First-principles data

According to GGA-PBE, Fe2TcSi (space group I4/mmm) has a volume of 12.0 Å³/atom. At the HSE06 level, LiLuO2 (space group P63mc) shows a volume of 12.5 Å³/atom. Experiment gives Pb2O3 (P21/c) a volume of 15.28 Å³/atom (diffraction). According to r²SCAN, lead sesquioxide (Pb2O3) (space group R-3) has a volume of 17.8 Å³/atom. At the r²SCAN level, TiGe2O6 (space group Pbcn) shows a volume of 9.5 Å³/atom. According to r²SCAN, ScTiCo2 (space group Fm-3m) has a volume of 14.3 Å³/atom. According to r²SCAN, cubic perovskite thallium magnesium fluoride has a volume of 13.6 Å³/atom. According to GGA-PBE, La2VTe4 (space group Pbam) has a volume of 32.4 Å³/atom. At the HSE06 level, Sr4P2Te (space group R-3m) shows a volume of 33.7 Å³/atom. At the r²SCAN level, Mg3SiS4Br2 (space group I41/amd) shows a volume of 24.2 Å³/atom. At the GGA-PBE level, TmPtAl (space group P-62m) shows a volume of 19.3 Å³/atom. At the r²SCAN level, LiNiCuGa (space group F-43m) shows a volume of 11.7 Å³/atom. According to r²SCAN, IrTaTe (space group F-43m) has a volume of 20.9 Å³/atom. According to r2SCAN+U+rVV10, FeBr2·2H2O (space group Cm) has a volume of 15.1 Å³/atom. According to r²SCAN, CsCoTaTe4 (space group I-4) has a volume of 38.3 Å³/atom. According to r²SCAN, DyCuSb2 (space group P4/nmm) has a volume of 22.7 Å³/atom. At the GGA-PBE level, potassium hexabromostannate (K2SnBr6) (space group P21/c) shows a volume of 36.4 Å³/atom. According to r2SCAN+U, K4ScCr2F12 (space group Cm) has a volume of 15.2 Å³/atom. According to r²SCAN, Cu2TiBr6 (space group C2/m) has a volume of 28.4 Å³/atom. According to r2SCAN+U, CoRuF6 (space group P-1) has a volume of 12.5 Å³/atom. According to r2SCAN+rVV10, Rb3FeO3 (space group C2/m) has a volume of 19.5 Å³/atom. At the r²SCAN level, La4NiPtSb4 (space group P-6m2) shows a volume of 28.8 Å³/atom. At the r²SCAN level, Sc3Ni20B6 (space group Fm-3m) shows a volume of 10.1 Å³/atom. According to r2SCAN+U, K2CuNiF6 (space group I4/mmm) has a volume of 13.1 Å³/atom. According to r²SCAN, Fe3GaH (space group Pm-3m) has a volume of 10.1 Å³/atom.